magnetite (Fe$_3$O$_4$), uniaxial strain ∥ [001]: +3%
functional: SevenNet-0 (machine-learned potential)
cell volume per atom: 11.3 A^3/atom
lab value: unstrained Fe3O4 (Fd-3m): volume = 10.56 Å³/atom (diffraction)

Rh$_3$P$_3$I$_5$Cl in P31m, trigonal
functional: MACE-MPA-0+D3(BJ) (machine-learned potential)
cell volume per atom: 25.1 A^3/atom

Al$_3$Pt in Pm$\bar{3}$m, cubic
functional: r2SCAN+rVV10
cell volume per atom: 14.7 A^3/atom

MgZn$_4$SSe$_4$ in I$\bar{4}$m2, tetragonal, uniaxial strain ∥ [001]: -2%
functional: vdW-DF3-opt2
cell volume per atom: 22.7 A^3/atom

D019 Fe$_3$Sn in P6$_3$/mmc, hexagonal, ε$_{biax}$ = +2.4% in the (0001) plane
functional: r2SCAN meta-GGA
cell volume per atom: 14.6 A^3/atom
lab value: unstrained Fe3Sn (P63/mmc): volume = 13.98 Å³/atom (diffraction)

cubic BN
functional: PET-OMat-S+D3(BJ) (machine-learned potential)
cell volume per atom: 5.9 A^3/atom
lab value: volume = 5.91 Å³/atom (diffraction)

SrZn2Y in Fm-3m
functional: DFT-LDA
cell volume per atom: 23.3 A^3/atom

half-Heusler VNiSb, P = 2.5 GPa
functional: DFT-LDA
cell volume per atom: 15.6 A^3/atom

Sc$_3$N$_2$ in R$\bar{3}$m, rhombohedral
functional: DFT (PBEsol)
cell volume per atom: 13.9 A^3/atom

Cu$_2$As in Fm$\bar{3}$m, cubic
functional: r2SCAN meta-GGA
cell volume per atom: 15.1 A^3/atom
lab value: Cu2As (P4/nmm): volume = 14.21 Å³/atom (diffraction)

MoWOF$_8$ in Cm, monoclinic
functional: rVV10
cell volume per atom: 15.4 A^3/atom

quaternary Heusler MnCoNiSn in F-43m, -0.5% biaxial strain in the (001) plane
functional: MACE-MPA-0 (machine-learned potential)
cell volume per atom: 13.7 A^3/atom